At the PET-MAD-S 1.6 (machine-learned potential) level, orthorhombic Sr₂CdSb₂ [Cmc2₁] shows a V/N of 34 Å3/atom.
According to HSE12, tetragonal TiNbRu₂ [P4/mmm] has a V/N of 15 Å3/atom.
According to optB86b-vdW, tetragonal TaIrAuNi [I4̄m2] has a V/N of 15 Å3/atom.
According to DFT-PBEsol, monoclinic ScBiS₂ [C2/c] (-0.8% [010] uniaxial strain) has a V/N of 24 Å3/atom.
According to PET-OMat-S (machine-learned potential), Ba2Ca2BiTe2Br [I4/mmm] has a V/N of 39 Å3/atom.
At the MACE-MPA-0 (machine-learned potential) level, rhombohedral CsBaN₃O₆ [R3] shows a V/N of 21 Å3/atom.
According to DFT-r2SCAN, Cs5H3F2 [C2/m] (+2.4% biaxial strain in the (001) plane) has a V/N of 31 Å3/atom.
According to PET-MAD-S 1.6 (machine-learned potential), CuAg2Al [I4/mmm] has a V/N of 15 Å3/atom.
At the GFN1-xTB (tight binding) level, pyrite-type SiN₂ (+0.5% [110] uniaxial strain) shows a V/N of 8 Å3/atom.
At the DFT-HSE06 level, monoclinic Rb₂TeBr₃Cl₃ [Cm] shows a V/N of 35 Å3/atom.
According to BEEF-vdW, rhombohedral Sr₃Cu₂AgAs₃ [R32] has a V/N of 25 Å3/atom.
According to DFT-HSE06, monoclinic PbSn₂ZnSeS₃ [Cm] has a V/N of 26 Å3/atom.
According to HSE12s, tetragonal Pd₄Au₄Ge [I4/mmm] has a V/N of 16 Å3/atom.
Measurements on unstrained WN2 (R-3m) find a volume of 13.18 Å³/atom (diffraction). According to DFT-r2SCAN, hexagonal WN₂ [P6̄m2] (-1.2% biaxial strain parallel to (101̄0)) has a V/N of 9 Å3/atom.
At the DFT-PBEsol level, tetragonal YIrRh₂C [P4/mmm] shows a V/N of 14 Å3/atom.
At the DFT-HSE06 level, cubic Rb₃As [Fm3̄m] shows a V/N of 39 Å3/atom.
At the PET-OMAD-S (machine-learned potential) level, tetragonal Y₂ScZn₃ [P4/mmm] shows a V/N of 20 Å3/atom.
At the SG4 level, tetragonal Ta₂MoLi [P4/mmm] shows a V/N of 16 Å3/atom.
At the DFT (LDA) level, monoclinic Y₄Te₃Se₄ [C2/m] shows a V/N of 28 Å3/atom.
At the DFT-HSE06 level, W2Ta3 [C2/m] shows a V/N of 17 Å3/atom.
At the DFT-r2SCAN level, tetragonal Ti₄RhCu₃ [P4mm] shows a V/N of 14 Å3/atom.
At the DFT-PBEsol level, Zr3NbN4 [I4/mmm] shows a V/N of 11 Å3/atom.
According to rev-vdW-DF2, monoclinic Sr₄GeTeI₂ [P2/m] (-3% [100] uniaxial strain) has a V/N of 38 Å3/atom.
According to rVV10, Hf6TeSe3 [Amm2] (+0.5% biaxial strain in the (001) plane) has a V/N of 23 Å3/atom.
At the DFT-PBEsol level, tetragonal La₆MnZnN₂ [I4/mmm] (+1.2% biaxial strain parallel to (110)) shows a V/N of 24 Å3/atom.
At the DFT-HSE06 level, orthorhombic SrYAuSe₃ [Cmcm] shows a V/N of 25 Å3/atom.
At the DFT-PBEsol level, monoclinic Zr₃Ti₆CN₂ [C2/m] (+0.8% biaxial strain parallel to (001)) shows a V/N of 15 Å3/atom.
As measured, unstrained MgAl2O4 (Fd-3m) has a volume of 9.87 Å³/atom (diffraction). According to DFT-PBEsol, MgAl2O4 [Cmcm] (+2.25% uniaxial strain along [100]) has a V/N of 9 Å3/atom.
According to DFT-r2SCAN, tetragonal BaScSiF [P4/nmm] (-0.75% biaxial strain parallel to (100)) has a V/N of 25 Å3/atom.
At the r2SCAN+D3(BJ)-ATM+SOC level, In4NSbAs2 [Pmm2] shows a V/N of 26 Å3/atom.
According to PET-OMAD-S (machine-learned potential), rhombohedral VMo₂N₃ [R32] has a V/N of 9 Å3/atom.
According to DFT-HSE06, NaLiZrSe3 [C2/m] (+0.8% biaxial strain in the (001) plane) has a V/N of 23 Å3/atom.